Calculated properties

[LDA] Au1 Ga1 Li2 (F4̄3m), (110) slab, 6.5 Å thick: work function = 3.68 eV
[AM05] Ba2 Ge1 Si1 (Amm2), (010) slab, 5.0 Å thick (remark: doubtful: it includes the strain energy of another functional's geometry): γ_surf = 0.84 J m-2
[PBE] B4 Nb1 Ta5 (P4/m): electronic density of states near the Fermi level (within about 0.4 eV) = 0.291 states/eV per atom, formation energy referenced to the P4/mbm phases of Nb₃B₂ and Ta₃B₂ = 0.461 meV per atom
[PBEsol] Br2 Cl2 Pd1 Pt1, two-dimensional (2D) nanosheet (remark: doubtful): valence band maximum below the vacuum level = 6.10 eV
[r2SCAN] Mg1 O3 Zn2 (Imm2), (010) slab, 4.9 Å thick: valence band maximum below the vacuum level = 5.98 eV
[LDA] Hg1 Mn1 Se1 Te1 (P3m1), (112̄0) slab, 8.8 Å thick (remark: not the ground state): total magnetic moment per atom = 1.25 μ_B/atom
[optB88-vdW] arsenic tritelluride (C2/m), V_Te× center (site 1 of 3), 30-atom simulation cell, Te-rich chemical potentials (remark: doubtful: it includes the strain energy of another functional's geometry): E_f = 1.45 eV
[PBEsol] Cd1 Se1 Te1 Zn1 (P3m1), (112̄0) slab, 8.5 Å thick: valence band maximum below the vacuum level = 5.47 eV
[HSE06@PBE] Cl2 Li1 Na1 (R3̄m), (112̄0) slab, 7.5 Å thick: valence band maximum below the vacuum level = 7.57 eV
[PBEsol] Al3 Ga1 N4 (Pm), V_N× center (site 1 of 4), 32-atom simulation cell: net spin magnetic moment per cell = 0.999 Bohr magnetons, largest local magnetic moment (spin contribution) = 0.175 Bohr magnetons
[PBEsol] In2Ga2Al2Sb5As (Cm), close pair: calculated occupied-unoccupied gap = 0.022 eV
[PBE] Ba1 Ge1 Mn1 (P4/nmm), (100) slab, 7.9 Å thick (remark: doubtful: it includes the strain energy of another functional's geometry): γ_surf = 0.75 J m-2
[PBE0@PBE] Ge1 O4 Sn1 (Cmmm), (100) slab, 13.1 Å thick: calculated Eg^dir = 2.902 eV
[Vashishta (force field)] InP (P4/nmm), sheet, 2 layers (remark: doubtful: it includes the strain energy of another functional's geometry): energy of cleavage = 1.77 J m-2
[PBEsol] C1 N1 Sc2 (P4/mmm): electronic density of states near the Fermi level (within about 0.4 eV) = 0.427 states/eV per atom, highest Γ-point phonon frequency of the simulation cell = 517.4 1/cm, formation energy referenced to the Fm3̄m phases of ScN and ScC = 33.6 meV per atom
[PBE] alpha-germanium telluride (R3m): lattice parameter a = 4.218 angstrom, cell length c = 10.87 angstrom [observed: a = 4.163 Å (powder X-ray diffraction)]
[PBEsol] A15 triniobium aluminide (Pm3̄n): electronic density of states near the Fermi level (within about 0.4 eV) = 1.265 states/eV per atom
[PBEsol] Cr1 N3 Sr3 (P6₃/m), (0001) slab, 10.4 Å thick: E_vac − E_CBM = 2.26 eV
[r2SCAN] copper chromium disulfide (R3m), (112̄0) slab, 3.5 Å thick (remark: doubtful: it includes the strain energy of another functional's geometry): γ_surf = 0.60 J m-2
[PBEsol] Ba1 F2 I2 Sr1 (R3̄m), (112̄0) slab, 4.3 Å thick: γ_surf = 0.14 J m-2
[PBEsol] Ga1 K2 Na1 P2 (C2/c), Kᵢ× center, 24-atom simulation cell (remark: doubtful: the moment doesn't fit the electron count, so bands are partly filled on this k-mesh): net spin magnetic moment per cell = 0.527 Bohr magnetons, largest local magnetic moment (spin contribution) = 0.033 Bohr magnetons
[PBE] Al1 Cr1 Mo1 (I4mm), (110) slab, 6.6 Å thick (remark: doubtful): electronic density of states near the Fermi level (within about 0.2 eV) = 0.827 states/eV per atom
[PBEsol] tin disulfide, two-dimensional (2D) nanosheet: E_vac − E_CBM = 5.20 eV
[PBE] Sn2PtS3Se3, neutral Se vacancy (site 1 of 3) in a sheet, 27-atom cell: vertical distance between the top and bottom atoms = 3.615 angstrom, mean outward relaxation of the nearest neighbours around the defect = 0.110 angstrom, largest displacement magnitude among host-lattice atoms = 0.586 angstrom